Calculations on borazine (BNH₂) (at 2 GPa) with HISS yield an electron effective mass of 1.25 m_e.
With PBEsol, we obtain for Ir2Co7Ni in P3m1 (at 20 GPa) a magnetic moment of 1.09 μB/atom.
Calculations on CdS in R3m (at 1.5 GPa) with PBEsol yield an electron effective mass of 0.12 m_e. In experiments on CdS (wurtzite, P63mc) at ambient pressure, the electron mass is 0.205 m_e (single crystal, exciton magneto-absorption).
With HSE06, we obtain for Ge1 Li1 Rh1 Ti1 in F4̄3m (remark: doubtful) a hole mass (harmonic mean over directions) of 0.801 m_e.
With r2SCAN, we obtain for Se1 Zn1 in P4₂/mnm ((100) in-plane biaxial strain of -1.5%) a volume of 23.6 Å³/atom. When unstrained Se1 Zn1 (F-43m) is measured, the volume is 22.76 Å³/atom (diffraction).
Calculations on LiCoCl3 in Cmc21 with rev-vdW-DF2 yield a magnetic moment of 0.60 μB/atom.
With HSE06, we obtain for CaScAl6 in P4/mmm a calculated band gap of 0.00 eV.
Calculations on a 2D slab of Bi1 Ge1 Sb1 Te4 (biaxially strained in plane by +1.2%) with HSE06 yield a mean distance to the nearest neighbour of 2.939 Å, a height between the outermost atoms of 11.12 Å, a shortest distance from Bi to its first shell of neighbours of 3.090 Å and a longest distance from Bi to its first shell of neighbours of 3.185 Å.
With HSE06, we obtain for F6 Ni1 Pb2 in P3̄m1 a calculated band gap of 5.12 eV.
Calculations on Lu2 Nb1 O7 Sc1 in Cmcm with r2SCAN yield a lattice constant a of 10.34 Å, a lattice constant b of 7.200 Å, a lattice constant c of 7.243 Å, a density of 7.386 g/cm³ and a mean distance to the nearest neighbour of 2.064 Å.
With BLYP+U+SOC, we obtain for La1 Mg2 Y1 in Fm3̄m a calculated band gap of 0.00 eV.
Calculations on Fe4Ni2GaGe in P-4m2 with MACE-MPA-0 (machine-learned potential) yield a lowest optical phonon at the zone centre (negative if imaginary) of 90.91 cm⁻¹.
With LDA, we obtain for Cs1 F7 Y2 in Cmmm a volume of 16.5 Å³/atom.
With r2SCAN, we obtain for Ag4 Ba1 Mg6 in P6̄m2 a formation energy of -0.17 eV/atom.
Calculations on Mo1 Nb1 S6 W1 in P3m1 (uniaxially strained by -1.5% along [112̄0]) with MS-B86bl yield a calculated band gap of 0.00 eV.
With PBEsol, we obtain for Fe1 Ga1 Mn1 Mo1 in F4̄3m a bulk modulus of 258 GPa.